DFT results

rev-vdW-DF2 run on CoC2N2S2 (C2/m, monoclinic) finished: E_form = 0.11 eV/atom [expt.: formation enthalpy 24.2 kcal/mol (298 K, thiocyanate)]
r2SCAN run on TaSiC2 (P3m1, trigonal), neutral C monovacancy (next to 3 Si and 1 Ta), 36 atoms/cell finished: mean radial displacement of the defect's first coordination shell (positive outward) = -0.156 Å, largest displacement of a host atom = 0.471 Å
r2SCAN run on NaSnP (P63mc, hexagonal), neutral Sn antisite on the Na site, 24 atoms/cell finished: mean radial displacement of the defect's first coordination shell (positive outward) = -0.079 Å, largest displacement of a host atom = 0.082 Å
PBE run on W2GeSi3 (Cmmm), neutral H interstitial, 24-atom cell finished: electronic DOS in a window of about ±0.4 eV centered on the Fermi energy = 0.173 states/eV per atom
PBE+D3(BJ) run on In3GaTe2Se2 (P3m1, trigonal) finished: a-axis lattice constant = 4.117 Å, lattice parameter c = 16.75 Å
PBE run on iron(II) selenide, two-dimensional crystal finished: electronic DOS in a window of about ±0.4 eV centered on the Fermi energy = 0.705 states/eV per atom
SevenNet-0 (machine-learned potential) run on Sr2ZrTiO6(100) surface (I4/m, tetragonal), 11.1 Å thick finished: γ_surf = 0.91 J/m^2
LDA (VWN) run on 2H-tantalum disulfide (P63/mmc, hexagonal), two-dimensional crystal, 2L finished: electronic DOS in a window of about ±0.2 eV centered on the Fermi energy = 0.754 states/eV per atom
PBEsol run on corundum-type indium(III) oxide finished: E_form = -1.66 eV/atom [expt.: formation enthalpy -925.92 kJ/mol (α, 298 K)]
HSE06 run on rock-salt SnSe (Fm-3m), (001) surface, 14.9 Å film finished: ionization energy = 3.97 eV [expt.: SnSe (orthorhombic (GeS-type, Pnma)): ionisation energy 4.92 eV ((100) face, XPS secondary cut-off)]
MACE-MPA-0 (machine-learned potential) run on Sc2TaNbO8 (Cm, monoclinic) (remark: doubtful: the cell and its end members may not have kept one structure) finished: energy of mixing ΔE_mix (reference states: ScTaO4 and ScNbO4, both in space group Cmc21) = 3.110 meV atom⁻¹
PBEsol run on HfSeTe, neutral Te monovacancy in a sheet, +2% in-plane biaxial strain, 36-atom supercell, referenced to the pure elements finished: formation enthalpy = 2.22 eV
r2SCAN run on InAlPAs (R3m, rhombohedral), neutral As monovacancy (next to 3 Al and 1 In), 32 atoms/cell (remark: doubtful) finished: total magnetic moment per cell = 0.926 μB
HSE06@PBE run on Na6S5O (P3, trigonal), Li-for-Na substitution (9-fold site), substituted fraction x = 1/18 finished: computed width of the largest electronic gap close to E_F = 2.272 eV, computed gap between the highest occupied and lowest unoccupied levels = 2.272 eV
r2SCAN run on GeSSe (P-3m1, trigonal), neutral Se monovacancy, 54 atoms/cell finished: electronic DOS in a window of about ±0.4 eV centered on the Fermi energy = 0.145 states/eV per atom
PBE+D3(BJ) run on WSSe (Imm2, orthorhombic), two-dimensional crystal, 1-layer slab finished: cleaving energy = 0.57 J/m^2
PBE run on C15 Laves phase TaV2, Ti-for-Ta substitution, substituted fraction x = 1/8 (remark: doubtful) finished: electronic DOS in a window of about ±0.4 eV centered on the Fermi energy = 1.112 states/eV per atom
PBEsol run on Co2Ni3CuAl6 (Pmm2) finished: E_form = -0.59 eV/atom
rVV10 run on ordered Ge0.3Si0.7 (Cm, monoclinic), In-for-Ge substitution (site 2 of 3), 16.7% In doping finished: computed gap between the highest occupied and lowest unoccupied levels = 0.000 eV
r2SCAN run on bismuth oxyselenide(101) surface (I4/mmm, tetragonal), 3.7 Å thick finished: ionization energy = 5.26 eV [expt.: Bi2O2Se (I4/mmm): ionisation energy 5.1 eV (n-type, valence band level)]
LDA run on HfZr2TiN4 (P2/m), W substituting for Zr (site 2 of 2), under +1.2% of biaxial strain in the (001) plane ({0001} on the underlying hexagonal axes), 25% W finished: electronic DOS in a window of about ±0.4 eV centered on the Fermi energy = 0.385 states/eV per atom
LDA run on Ba2SrHfTi2O9 (Cmmm) (remark: doubtful: it includes the strain energy of another functional's geometry) finished: E_form = -3.54 eV/atom
LAK run on Ta3Nb3AsP5 (Cm, monoclinic) (remark: doubtful: it includes the strain energy of another functional's geometry) finished: E_form = -0.92 eV/atom
rev-vdW-DF2 run on Pb3SnO4 (Pmm2, orthorhombic), two-dimensional crystal, 2L finished: cleaving energy = 0.37 J/m^2
PW91 run on ordered In0.5Ga0.5Sb(11-20) surface (P3m1, trigonal), 8.9 Å thick finished: ionization energy = 4.79 eV
PBEsol run on CoAl2 (P-3m1) finished: cell volume per atom = 13.3 A^3/atom
PET-OMat-S (machine-learned potential) run on In3As2Sb (P3m1, trigonal), Si-for-Sb substitution, substituted fraction x = 1/4 finished: substitution energy E_sub = 0.91 eV
r2SCAN run on Sr2Sc2CAs2 (P-6m2, hexagonal), P-for-C substitution, substituted fraction x = 1/4 finished: a-axis lattice constant = 4.116 Å, lattice parameter c = 12.72 Å, ⟨d_NN⟩ (dopant site, 3-fold coordination) = 2.660 Å, relative variation of the volume per atom = 3.966 %
r2SCAN run on Pb3SnS4 (P4/mmm, tetragonal), Bi-for-S substitution (next to 2 Pb and 4 Sn), 12.5% Bi doping finished: a-axis lattice constant = 4.241 Å, lattice parameter c = 12.06 Å, ⟨d_NN⟩ (dopant site, 6-fold coordination) = 3.064 Å, relative variation of the volume per atom = 3.537 %
PBE+D3(BJ) run on ordered GaSe0.5S0.5 (P3m1, trigonal), two-dimensional crystal, 1-layer slab finished: average nearest-neighbor distance = 2.420 Å, geometric thickness (center to center of the outermost atoms) = 4.750 Å, a-axis lattice constant = 3.691 Å
PET-MAD-S 1.6 (machine-learned potential) run on Hf3ZrSi4C8 (Cm, monoclinic) finished: bulk modulus K = 175 GPa
rSCAN run on Cd2STe (R3m), (11-20) surface, 6.7 Å film finished: computed smallest direct gap = 1.805 eV